Simulation summary

When ordered In₀.₂₅Ga₀.₅Al₀.₂₅P (P-4m2, no. 115) is calculated with PBEsol, the lattice constant a is 3.924 Å, the lattice parameter c is 11.14 Å, the ρ is 3.922 g cm⁻³ and the average nearest-neighbor distance ⟨d_NN⟩ is 2.388 Å. We ran PBE on AlB2-type MgB2 (P6/mmm) (-0.8% biaxial strain in the (11-20) plane) and found that its density of states within about 0.2 eV of the Fermi energy is 0.234 states/eV per atom, its Fermi velocity averaged over the Fermi surface is 8.371 10⁵ m/s, its intraband plasma frequency ω_p (isotropic average) is 7.108 eV, its ρ_0λ averaged over transport directions is 8.951 10⁻¹⁶ Ω m², its energy relative to the unstrained structure is 1.467 meV per atom and its mean biaxial stress (tension positive) is -3.085 GPa. Measurements on unstrained MgB2 (P6/mmm) find a plasma energy of 6.3 eV (in the basal plane, 295 K, ellipsometry and reflectivity). We ran PBEsol on alpha-Ta2C (P-3m1) and found that its ρ_0λ within the basal plane is 24.41 10⁻¹⁶ Ω m² and its ρλ product along [001] is 19.81 10⁻¹⁶ Ω m². When L12 Pd₃Ti is calculated with LAK, the Fermi velocity averaged over the Fermi surface is 2.463 10⁵ m/s.